Computed values

Crystal, Symmetry, Case, experimental value, Functional, Remark, Result
NaTaO3 (sodium tantalate), Cmmm, -, "NaTaO3 (orthorhombic, Pnma): band gap 4.1 eV (direct)", HSE06, -, calculated electronic band gap 3.79 eV
C6H18Cl4P2Si, P2_1/c, at 0.5 GPa, -, HSE06+D3, -, calculated electronic band gap 5.63 eV
C11H6ClO3P, P-1, at 3 GPa, "C11H6ClO3P (P-1) at ambient pressure: volume 11.48 Å³/atom (143 K, diffraction)", r²SCAN+D3(BJ), -, atomic volume 9.6 Å3/atom
Cs2 F4 Ni1, I4/mmm, -, -, MACE-MPA-0 (machine-learned potential), -, modulus of rigidity (Hill average) 17.46 GPa; E_VRH 45.04 GPa; highest zone-center phonon frequency of the computed cell 379.6 1/cm; Poisson's ratio νH in the Hill approximation 0.290; longitudinal sound speed in the polycrystalline material 3.496 km/s; S-wave velocity of the polycrystalline material 1.902 km/s
Cl6 Fe2 Pb1, P-31m, on the lattice of PbMn2Cl6, -, TASK, -, magnetization M 0.89 μ_B/atom
Ca4SnSiO8, Cmmm, -, -, vdW-DF2, doubtful, direction-averaged hole mass mh (harmonic mean) 1.462 mₑ
CoSe, P42/mmc, -, "CoSe (hexagonal, P63/mmc): density 7.65 g/cm³ (298 K)", r²SCAN, -, ρ_calc 6.652 g/cm³; avg. NN distance rNN 2.301 Å; lattice parameter a 3.250 Å; lattice constant c 6.518 Å; average of the 4 shortest interatomic distances from the Se site 2.301 Å
Cs2 F6 Tc1, P-3m1, -, -, GGA-PBEsol, -, heat of formation -2.45 eV atom⁻¹
WSiC2, R3m, +1.6% uniaxial strain along [1-100], -, GGA-PBEsol, -, density of electronic states g(E) within roughly 0.2 eV on either side of the Fermi level 0.408 states/eV per atom; average electron speed at the Fermi level 3.423 10⁵ m/s; E(ε) − E(0) 3.042 meV/atom; axial stress under uniaxial loading (tensile positive) 5.401 GPa
Ge1 Hf1 Li1 Rh1, F-43m, -, -, HSE06, -, heat of formation -0.90 eV atom⁻¹
Ag4 Co1 Ni2 Pt1, I4mm, -, -, HSE06, doubtful, C44 53.38 GPa; Poisson's ratio νH in the Hill approximation 0.346; longitudinal sound speed in the polycrystalline material 3.940 km/s; S-wave velocity of the polycrystalline material 1.913 km/s; Debye temperature ΘD from the average sound velocity 257.1 K
As2 Ba1 Cd1 Cs2, I4mm, -, -, B1WC, doubtful: it includes the strain energy of another functional's geometry, energy relative to the P-4m2 ordering 11.52 meV/atom
L10 MnGa, -, +2% uniaxial strain along [110], -, LDA, not the ground state, density of electronic states g(E) within roughly 0.4 eV on either side of the Fermi level 1.249 states/eV per atom; largest atomic spin magnetic moment 2.740 μ_B
O8 Ta3, Pmma, +1.5% uniaxial strain along [010], -, optB88-vdW, -, density of electronic states g(E) within roughly 0.4 eV on either side of the Fermi level 0.437 states/eV per atom
Au1 Cu6 Pd2 Pt3, I4mm, +3% biaxial strain in the (100) plane, -, GGA-PBEsol, -, atomic volume 13.6 Å3/atom
SiIBr2, C2/m, on the lattice of GeIBr2, -, CAM-B3LYP, -, calculated electronic band gap 7.28 eV
Ba1 Cl1 S1, C2/m, -, -, LDA, -, atomic volume 26.8 Å3/atom
Mn5 Ni1, P6_3/mmc, -, -, GGA-PBEsol, -, density of electronic states g(E) within roughly 0.4 eV on either side of the Fermi level 1.299 states/eV per atom; spin polarization around the Fermi energy 11.37 %; largest atomic spin magnetic moment 2.632 μ_B
As2 In4 N1 P1, P3m1, -, -, r²SCAN, -, ρ_calc 5.572 g/cm³; avg. NN distance rNN 2.440 Å; lattice parameter a 4.091 Å; lattice constant c 13.45 Å; average first-shell bond length around the In site 2.502 Å
Co4 Pt3, Imm2, -, -, PET-OMat-S (machine-learned potential), without LO-TO splitting, highest Γ-point phonon frequency 240 1/cm
Al1 Ga1 La4 Ru4, C2, -, -, GGA-PBEsol, -, heat of formation -0.37 eV atom⁻¹
Ni2 Pd1 Rh1 Si2, P4mm, -, -, PET-OMat-S (machine-learned potential), -, C44 90.50 GPa; Poisson's ratio νH in the Hill approximation 0.321; longitudinal sound speed in the polycrystalline material 6.003 km/s; S-wave velocity of the polycrystalline material 3.084 km/s; Debye temperature ΘD from the average sound velocity 442.3 K
Br5 Cs2 Li2 Na1, P1, +3% uniaxial strain along [100], -, HSE12, -, calculated minimum direct energy gap 5.758 eV
Ag1 Pd1 Sr2, P4/mmm, -, -, MACE-MPA-0 (machine-learned potential), -, modulus of rigidity (Hill average) 14.97 GPa; E_VRH 38.52 GPa; ΔE (vs. P21/m phase) 55.35 meV/atom; Poisson's ratio νH in the Hill approximation 0.286; longitudinal sound speed in the polycrystalline material 2.959 km/s; S-wave velocity of the polycrystalline material 1.619 km/s